Q: What does GGA-PBEsol give for Ni2AgCuIn8 (P422)?
A: The average DOS within approximately ±0.4 eV of the Fermi level is 0.441 states/eV per atom.

Q: What does HSE12s give for Hg2 Mg1 Te6 Zn3 (P3m1)?
A: The theoretical E_g is 1.22 eV.

Q: What does r2SCAN meta-GGA give for Cr2 Ir3 Ni3 (Fmmm)?
A: The average volume per atom is 12.5 Å3/atom.

Q: What does MS1 give for ZnTiN2 (I-42d)?
A: The hole effective mass (harmonic mean over directions) is 0.962 m_e.

Q: What does WC give for Ag3 V1 (I4/mmm) (remark: not the ground state)?
A: The average DOS within approximately ±0.2 eV of the Fermi level is 1.204 states/eV per atom, the average band velocity magnitude at E_F is 2.041 10⁵ m/s, the degree of spin polarisation around E_F is 55.66 % and the maximum atom-resolved spin moment is 2.294 μ_B.

Q: What does DFT-LDA give for Co1 Mg1 Ni3 O8 (R-3m) (+3% (11-20) biaxial strain, out-of-plane dimension fixed)?
A: The average DOS within approximately ±0.4 eV of the Fermi level is 0.705 states/eV per atom.

Q: What does GW (G0W0@r²SCAN) give for As4 Se5 (P21/m) (cell parameters taken from As4S5)?
A: The theoretical E_g^dir is 2.258 eV.

Q: What does r2SCAN meta-GGA give for Ga1 Ni1 Pd1 Ti1 (F-43m)?
A: The unit-cell parameter a is 6.042 Å, the density is 8.514 g/cm³ and the avg. NN distance r_NN is 2.616 Å.

Experimentally, MgS (Fm-3m) has a volume of 17.61 Å³/atom (diffraction).
Q: What does r²SCAN+D4 give for rock-salt MgS (Fm-3m)?
A: The average volume per atom is 17.4 Å3/atom.

Q: What does GGA-PBEsol give for Mn2Co21B6 (Fm-3m) (at 3 GPa)?
A: The net magnetic moment μ is 0.82 μB per atom.

Experimentally, Xe (fcc, Fm-3m) at ambient pressure has a band gap of 9.3 eV.
Q: What does HSE06+D3 give for Xe (Fm-3m) (under 8 GPa pressure)?
A: The theoretical E_g^dir is 7.983 eV and the hole effective mass (harmonic mean over directions) is 0.650 m_e.

Q: What does vdW-DF-cx give for ordered Ga2S0.5Se1.5Te (R3m) (remark: doubtful: it includes the strain energy of another functional's geometry)?
A: The ΔE_f is -0.40 eV atom⁻¹.

Q: What does TASK give for ordered MgSnTe0.75S0.25Se (P1)?
A: The theoretical E_g^dir is 1.646 eV.

Q: What does GGA-PBEsol give for Ba1 C5 La1 Ti2 (P4/mmm)?
A: The ΔE_f is 0.44 eV atom⁻¹.

Q: What does HSE06 hybrid DFT give for Cd2B2SiO7 (P-421m)?
A: The theoretical E_g^dir is 5.045 eV.

Q: What does PET-OMat-S (machine-learned potential) give for ZrFe6Ge4Si2 (P6/mmm) (remark: without LO-TO splitting)?
A: The top zone-centre optical mode is 411 cm-1.

Task: estimate the rev-vdW-DF2 result for F3 N1 S1 (Pnma) (under 2 GPa pressure).
Answer: CBM effective mass 0.81 m_e

Q: What does r2SCAN meta-GGA give for ordered MgPbSTe0.5Se0.5 (Pm) (remark: doubtful)?
A: The hole effective mass (harmonic mean over directions) is 0.347 m_e.

Q: What does HISS give for Pu (Fddd) (+2.4% biaxial strain parallel to (010)) (remark: doubtful: it relaxed to a cell whose proportions differ from the given one's by over 8%)?
A: The average DOS within approximately ±0.2 eV of the Fermi level is 0.370 states/eV per atom, the average band velocity magnitude at E_F is 3.306 10⁵ m/s, the strain energy per atom is 34.39 meV/atom and the average in-plane stress (tensile positive) is 13.17 GPa.

Experimentally, Mn2 O3 (Ia-3) has a bulk modulus of 169.1 GPa (powder, synchrotron X-ray diffraction in a diamond anvil cell).
Task: estimate the GGA-PBEsol result for Mn2 O3 (Ia-3).
Answer: B_0 190 GPa

Q: What does HSE12 give for Ir2 Ti2 Y1 (I4/mmm)?
A: The average volume per atom is 19.0 Å3/atom.

Q: What does EAM (force field) give for Mo7 W5 (P2/m) (-2% biaxial strain parallel to (001))?
A: The strain energy per atom is 20.33 meV/atom and the average in-plane stress (tensile positive) is -10.47 GPa.

Task: estimate the GGA-PBEsol result for ordered In0.6Al0.4P (R3m).
Answer: hole effective mass (harmonic mean over directions) 0.235 m_e

Q: What does HSE06 hybrid DFT give for Pt5AlGe (P4/mmm)?
A: The average DOS within approximately ±0.2 eV of the Fermi level is 0.325 states/eV per atom, the shear modulus (VRH average) is 91.08 GPa, the Young's modulus (Voigt–Reuss–Hill average) is 240.8 GPa, the elastic stiffness coefficient c11 is 320.2 GPa, the elastic stiffness coefficient c12 is 195.6 GPa and the elastic stiffness coefficient c13 is 170.4 GPa.